Simulation summary

CaPbO2 (Pmma) by DFT-PBEsol → static permittivity 50.1
CdCl2 (P-3m1, No. 164) by PBE+D3(BJ) → static permittivity 7.1
Zr3N4 (I-43d, No. 220) by DFT-PBE → static permittivity 15.9 [experiment: Zr3N4 (amorphous): static permittivity 36 (film, grown by atomic layer deposition)]
MgZnSn2O6 (R3, No. 146), external pressure of 6 GPa by DFT-PBEsol → static permittivity 11.6
MgZn3O4 (P3m1, No. 156), -3% uniaxial deformation along [0001] by DFT-PBE (remark: doubtful) → static permittivity 9.1
rock-salt AgCl (Fm-3m, No. 225), P21/m symmetry prior to optimization by DFT-PBEsol → static permittivity 12.2 [experiment: static permittivity 11.15 (295 K)]
2H delafossite CuGaO2, +2% biaxial strain parallel to (0001) by DFT-PBE → static permittivity 11.0
NaCl by DFT-PBE → static permittivity 6.5 [experiment: static permittivity 5.9 (halite, 100 Hz to 10 MHz)]